Calculated properties

- hcp iron (0001), 7.6 Å slab: DFT (LDA) (remark: doubtful) work function 5.54 eV; vs expt.: Fe (α): work function = 4.5 eV (Richardson value, thermionic emission)
- NiAs-type molybdenum mononitride (101̄0) (#194), 5.0 Å slab: DFT-PBE work function 4.93 eV; vs expt.: MoN (phase not stated): work function = 5.33 eV (capacitor top electrode material)
- GeSSe (#156), two-dimensional structure, 2-layer slab: PBE+D3(BJ) (remark: doubtful) work function 5.48 eV
- ordered Ta₀.₇₅Nb₀.₂₅S₂, two-dimensional structure: DFT-PBEsol work function 6.01 eV
- CaBi2, (001) film, about 9 Å thick, with La for the outermost Ca: vdW-DF-cx work function 3.63 eV
- FeNiB (Ima2), (010) surface, 5.0 Å film: DFT (LDA) work function 3.85 eV
- Ti₂VCN₂ (112̄0) (#156), 8.9 Å slab: DFT-r2SCAN work function 3.44 eV
- intermetallic SrLa, (112̄0)-oriented film, approximately 12 Å thick: revPBE work function 1.22 eV
- tantalum arsenide (100) (#109), 5.2 Å slab: DFT-PBE work function 4.65 eV
- intermetallic Mo₃Al (010) (#71), 8.8 Å slab: PW91 work function 4.46 eV
- CsCl-type RuTi (110), 10.9 Å slab: DFT-PBEsol work function 4.57 eV
- Co2GeSi (P21), (001) surface, 9.0 Å film: DFT-PBE work function 4.50 eV
- TiNbSi₂ (titanium niobium silicide) (#71), (010) facet, 6.7 Å slab: DFT-PBEsol work function 3.90 eV
- hcp Re (P63/mmc), (11-20) surface, 8.3 Å film: DFT-r2SCAN work function 4.50 eV; vs expt.: work function = 5.08 eV (single crystal, (11-20) face, clean surface, field emission)
- PdSi (P213), (001) surface, 7.2 Å film: DFT-r2SCAN work function 4.63 eV
- ScGe₂SbSe₅ (#156), two-dimensional structure, 2-layer slab: rev-vdW-DF2 (remark: doubtful) work function 4.22 eV
- CoPt₂NiSi₂ (cobalt platinum nickel silicide) (#160), (112̄0) facet, 3.9 Å slab: DFT (LDA) work function 4.70 eV
- diiridium phosphide (111) (#225), 6.5 Å slab: DFT-PBE work function 4.91 eV
- LiIrGa2 (Fm-3m), (110) surface, 8.5 Å film: DFT-PBEsol work function 4.11 eV
- NiCoO₂ (nickel cobalt oxide) (#166), (112̄0) facet, 4.2 Å slab: DFT-PBE work function 4.48 eV
- Cu, (111) film, about 10 Å thick, with Ag for the outermost Cu: DFT-PBEsol work function 4.86 eV
- 1T-vanadium disulfide (#164), two-dimensional structure, 2-layer slab: DFT (LDA) work function 5.76 eV
- cobalt aluminide (001) (#12), 7.8 Å slab: DFT-r2SCAN (remark: doubtful) work function 4.51 eV
- silver (111), 12.0 Å slab: DFT-PBE work function 4.49 eV; vs expt.: work function = 4.6 eV (fcc, (111) face, 300 K, UPS secondary electron cutoff)